formula & symmetry & case & method & remark & top optical phonon [cm-1] & lab value \\
\hline
Ba3TiSn2O9 & P-3m1 & - & DFT-r2SCAN & without LO-TO splitting & 749 & - \\
ordered AlTe0.5Se0.5 & R3m & - & MACE-MPA-0+D3(BJ) (machine-learned potential) & without LO-TO splitting & 402 & - \\
Cd4SnSe5 & I4/mmm & +2% [110] uniaxial strain, lateral dimensions fixed & DFT-PBEsol & without LO-TO splitting & 162 & - \\
TaO & R-3m & - & PET-MAD-S 1.6 (machine-learned potential) & without LO-TO splitting & 324 & - \\
Sr2Ca2Sb2S & I4/mmm & - & DFT-PBEsol & without LO-TO splitting & 416 & - \\
Rb2TlI3 & Immm & (001) in-plane biaxial strain of +0.75% & HISS+SOC & without LO-TO splitting & 80 & - \\
YAu2Si2 & I4/mmm & - & PET-MAD-S 1.6 (machine-learned potential) & without LO-TO splitting & 488 & - \\
Cs2CdCl2Br2 & I4/mmm & - & PET-OMat-S+D3(BJ) (machine-learned potential) & without LO-TO splitting & 208 & - \\
CV2 & P-3m1 & - & AM05 & without LO-TO splitting & 706 & - \\
Rb3SeO4F & P-43m & - & SevenNet-0 (machine-learned potential) & without LO-TO splitting & 802 & - \\
rutile MgF2 & - & - & DFT-PBEsol & without LO-TO splitting & 507 & highest zone-centre phonon 515 cm⁻¹ (polarized Raman scattering at room temperature) \\
Sr6Ca2N4Se & R3m & +1.6% biaxial strain in the (0001) plane & DFT-HSE06 & without LO-TO splitting & 430 & - \\
Y2NiAg & Amm2 & +6.75% shear, axes [001] and [100] & DFT-HSE06 & without LO-TO splitting & 192 & - \\
TiGaSi & Cmcm & - & DFT-HSE06 & without LO-TO splitting & 401 & - \\
LaMn2AlGaB & P4mm & - & DFT-r2SCAN & doubtful; without LO-TO splitting & 559 & - \\
Ba3Sc2ZrO9 & P-3m1 & - & DFT-HSE06 & without LO-TO splitting & 712 & - \\
CsBrF6 & R-3m & (11-20) in-plane biaxial strain of +0.75% & DFT-PBEsol & without LO-TO splitting & 554 & unstrained CsBrF6 (R-3): highest zone-centre phonon 562 cm⁻¹ (powder, Raman) \\
CoPdCu2N & P4/mmm & (001) in-plane biaxial strain of -1.5% & PET-OMat-S (machine-learned potential) & without LO-TO splitting & 617 & - \\
Ca2MgO3 & Immm & at 3 GPa & r2SCAN+D4 & without LO-TO splitting & 496 & - \\
NaScSTe & Cc & - & PET-MAD-S 1.6+D3(BJ) (machine-learned potential) & without LO-TO splitting & 319 & - \\
Ge7C & Cm & with the lattice vectors of Si7C & SevenNet-0 (machine-learned potential) & without LO-TO splitting & 630 & - \\
Cu2ZnSiS3Se & Cm & - & DFT-PBEsol & without LO-TO splitting & 484 & - \\
LiAgAl2S4 & I-4 & with the lattice vectors of LiAgAl2Se4 & DFT-PBEsol & without LO-TO splitting & 373 & - \\
Pb2ZnO2Cl2 & C2/m & - & r2SCAN+rVV10 & without LO-TO splitting & 577 & - \\
SnPb2CGe2 & I-4m2 & - & DFT-PBEsol & without LO-TO splitting & 406 & - \\
BaCaSnBi & Pmmm & - & rev-vdW-DF2 & without LO-TO splitting & 137 & - \\
cubic ZrN & - & +2.25% shear, axes [001] and [110] & DFT-r2SCAN & without LO-TO splitting & 490 & - \\
ordered Hg0.25Cd0.75Te & Amm2 & with the lattice vectors of HgZn3Te4 & CHGNet 0.3.0 (machine-learned potential) & without LO-TO splitting & 162 & - \\
CdSc2Ag & P4/mmm & with the lattice vectors of CdY2Ag & DFT-HSE06 & without LO-TO splitting & 161 & - \\
CrPt5 & P4/mmm & - & MACE-MPA-0 (machine-learned potential) & without LO-TO splitting & 243 & - \\
ZrGaInAl & Pmmm & - & DFT-HSE06 & without LO-TO splitting & 274 & - \\
Ag2WS4 & I-42m & ε_[100] = +3%, uniaxial & DFT (LDA) & without LO-TO splitting & 450 & - \\